Calculated properties

- WO2, sheet: MS2 electron affinity 4.83 eV
- NaBiAsBr (R3m, no. 160), neutral vacancy on the As sublattice, 28-site supercell, all Δμ = 0 relative to the elemental phases: SevenNet-0 (machine-learned potential) (remark: doubtful: it includes the strain energy of another functional's geometry) formation energy 0.75 eV
- nickel carbide (R-3c, no. 167), (10-10) slab, 3.9 Å thick layer: r²SCAN (remark: doubtful: it includes the strain energy of another functional's geometry) surface energy 2.49 J/m²
- orthorhombic PtSi (Pnma): GGA-PBEsol (remark: doubtful: it includes the strain energy of another functional's geometry) formation energy -0.73 eV per atom [experiment: formation enthalpy = -120 kJ/mol (298.15 K)]